When MgCl2 (R-3m) is measured, the band gap is 9.2 eV. When α-MgCl2 (R-3m) is calculated with DD-RSH-CAM, the calculated E$_g$ (DD-RSH-CAM) is 9.02 eV.

When SbO(PO$_4$) (#15) is calculated with DD-RSH-CAM, the calculated E$_g$ (DD-RSH-CAM) is 7.26 eV.

When Be$_4$Te$_3$Se (#31) is calculated with DD-RSH-CAM, the calculated E$_g$ (DD-RSH-CAM) is 3.33 eV.

We ran DD-RSH-CAM on ZnNiF$_6$ (#149) and found that its calculated E$_g$ (DD-RSH-CAM) is 7.91 eV.

Measurements on CuGaO2 (R-3m) find a band gap of 2.55 eV (powder, optical absorption). We ran DD-RSH-CAM on 3R-copper gallium oxide and found that its calculated E$_g$ (DD-RSH-CAM) is 3.26 eV.

When PbZrSi$_2$O$_8$ (#51) is calculated with DD-RSH-CAM, the calculated E$_g$ (DD-RSH-CAM) is 4.28 eV.

As measured, Cs2O (R-3m) has a band gap of 2.0 eV (n-type). We ran DD-RSH-CAM on cesium oxide (Cs$_2$O) (#164) and found that its calculated E$_g$ (DD-RSH-CAM) is 3.53 eV.

When Li$_2$PdCl$_6$ (#2) is calculated with DD-RSH-CAM, the calculated E$_g$ (DD-RSH-CAM) is 3.79 eV.

When Sn$_2$GeS$_6$ (#162) (against: Si) is calculated with DD-RSH-CAM, the calculated E$_g$ (DD-RSH-CAM) is 2.39 eV.